Calculated properties

crystal & symmetry & case & expt. & functional & remark & result \\
\hline
TbVO4 & I41/amd & - & C11 = 240 GPa, C12 = 55 GPa & revTPSS & - & rigidity modulus μ of the isotropic aggregate 48.7 GPa; aggregate Young's modulus 130 GPa; polycrystalline Poisson's ratio ν 0.337; elastic stiffness constant C$_{11}$ 240 GPa; elastic stiffness constant C$_{12}$ 46.0 GPa; elastic stiffness constant C$_{13}$ 83.3 GPa \\
cubic SiP$_2$O$_7$ & No. 205 & - & highest zone-centre phonon = 1234 cm⁻¹ (cubic, polycrystal, Ag mode, Raman spectroscopy) & revPBE+D3 & without LO-TO splitting & highest-frequency Γ mode without LO–TO splitting 1317 cm⁻¹ \\
orthorhombic Ag$_2$PdO$_2$ & No. 71 & single point on the r2SCAN geometry & - & G₀W₀@HSE06 & - & computed smallest direct gap 2.29 eV \\
zinc-blende InP & F-43m & - & longitudinal speed of sound = 5.16 km/s, Debye temperature = 420 K (zincblende, 273 K, calorimetric) & r²SCAN & - & longitudinal sound speed c$_l$ 4.90 km/s; Debye characteristic temperature 300 K \\
tetragonal Mn$_2$B & - & - & - & rVV10 & - & Mn spin moment 1.03 Bohr magnetons; B spin moment 0.00 Bohr magnetons \\
trigonal RbFeMo$_2$O$_8$ & No. 164 & - & - & MS2 & without LO-TO splitting & highest-frequency Γ mode without LO–TO splitting 955 cm⁻¹ \\
orthorhombic CrCl$_2$ & No. 58 & - & - & GGA-PBE & in its own antiferromagnetic order & magnetic moment per atom 0.00 μ_B/atom \\
α-Bi$_2$O$_2$(SeO$_3$) & - & - & - & r²SCAN+D3 & of the electrons alone, at long wavelengths & optical index n 2.18; refractive index anisotropy (Δn) 0.124 \\
karrooite (MgTi$_2$O$_5$) & No. 63 & - & formation enthalpy = -2509 kJ/mol (298 K, NIST-JANAF thermochemical tables) & revPBE+D3 & - & enthalpy of formation -2.91 eV per atom \\
bütschliite K$_2$Ca(CO$_3$)$_2$ & - & - & bulk modulus = 46.9 GPa (single crystal, 295 K, single-crystal and powder synchrotron XRD in a diamond anvil cell) & HSE06, Reuss's bound, as under hydrostatic pressure & - & B$_0$ 41 GPa \\
Cs2AgBiCl6 double perovskite & Fm-3m & - & - & vdW-DF-cx & - & B$_0$ 29 GPa \\
PbCl2-type ThS$_2$ & No. 62 & single point on the r2SCAN geometry & formation enthalpy = -149.3 kcal/mol, or -2.158 eV/atom (298 K, emf) & RPA & - & enthalpy of formation -2.16 eV per atom \\
calcium ferrite-type SrIn$_2$O$_4$ & - & - & - & r²SCAN0 & - & enthalpy of formation -2.24 eV per atom \\
rock-salt KBr & No. 225 & - & a = 6.597 Å (rock salt) & r²SCAN & - & a-axis lattice constant 6.609 Å \\
orthorhombic CrB & - & - & formation enthalpy = -75.4 kJ/mol (orthorhombic) & PET-OMat (a learned potential that was trained on PBE), at its own relaxed structure and not DFT's & - & enthalpy of formation -0.53 eV per atom \\
antifluorite Mg$_2$Si & - & - & refractive index = 3.65 & PBE0 & of the electrons alone, at long wavelengths & optical index n 3.52; refractive index anisotropy (Δn) 0.000 \\
hexagonal MnPtGa & No. 194 & - & - & AM05 & - & Mn spin moment 3.38 Bohr magnetons \\
rock-salt TiN & No. 225 & - & - & PBE+D3 & without LO-TO splitting & highest-frequency Γ mode without LO–TO splitting 538 cm⁻¹ \\
chalcopyrite CdSnAs$_2$ & - & - & - & revPBE+D3 & - & elastic stiffness constant C$_{33}$ 70.7 GPa; elastic stiffness constant C$_{44}$ 31.2 GPa; elastic stiffness constant C$_{66}$ 30.3 GPa \\
Tl2BiP2S7 & C2/c & - & volume = 25.30 Å³/atom (175 K, diffraction) & RPBE & it relaxed far from the starting structure & volume per atom 32.5 Å³/atom \\
FePS3 & C2/m & - & ordered moment = 4.52 μB (monoclinic layered, single crystal, for Fe, 2 K, single-crystal neutron diffraction) & HSE06 & - & Fe spin moment 3.57 Bohr magnetons \\
orthorhombic LaRh & No. 63 & - & formation enthalpy = -113 kJ/mol (298 K, high temperature calorimetry) & r²SCAN0 & - & enthalpy of formation -0.97 eV per atom \\
hcp Ti & - & - & volume = 17.64 Å³/atom (diffraction) & revPBE & - & volume per atom 17.8 Å³/atom \\
tetragonal BiOBr & No. 129 & at the r2SCAN+rVV10 geometry & smallest direct gap = 3.0 eV (293 K, optical absorption) & QSGW with the vertex & - & computed smallest direct gap 4.06 eV \\
hexagonal close-packed Zn & - & - & highest zone-centre phonon = 4.57 THz (hcp, 80 K, Γ3+ mode) & GGA-PBEsol & without LO-TO splitting & highest-frequency Γ mode without LO–TO splitting 159 cm⁻¹ \\
tetragonal InPS$_4$ & No. 82 & single point on the r2SCAN geometry & band gap = 3.44 eV & B3LYP & - & computed smallest direct gap 3.91 eV \\
B1 KCl & - & - & zone-centre LO phonon = 214 cm⁻¹ (infrared reflectivity oscillator fit) & r²SCANh & - & highest Γ-point phonon frequency including LO-TO splitting 211 cm⁻¹; LO(Γ) frequency 211 cm⁻¹ \\
TiRh & P4/mmm & - & TiRh (phase not stated): formation enthalpy = -143 kJ/mol (calorimetry at 1400 K, high-temperature mixing calorimetry) & BLYP & - & enthalpy of formation -0.77 eV per atom \\
malayaite (CaSnSiO$_5$) & - & - & - & rev-vdW-DF2 & - & enthalpy of formation -2.65 eV per atom \\
Rh2Si & Pnma & - & - & LDA & - & enthalpy of formation -0.77 eV per atom \\
L21 Mn$_2$VAl & - & - & saturation moment per atom = 0.5 μB (L2_1 Heusler) & GGA-PBEsol & - & magnetic moment per atom 0.49 μ_B/atom \\
defect chalcopyrite ZnIn$_2$Te$_4$ & - & - & a = 6.122, c = 12.24 Å (defect chalcopyrite, 298 K) & BEEF-vdW & - & a-axis lattice constant 6.293 Å; lattice parameter c 12.704 Å \\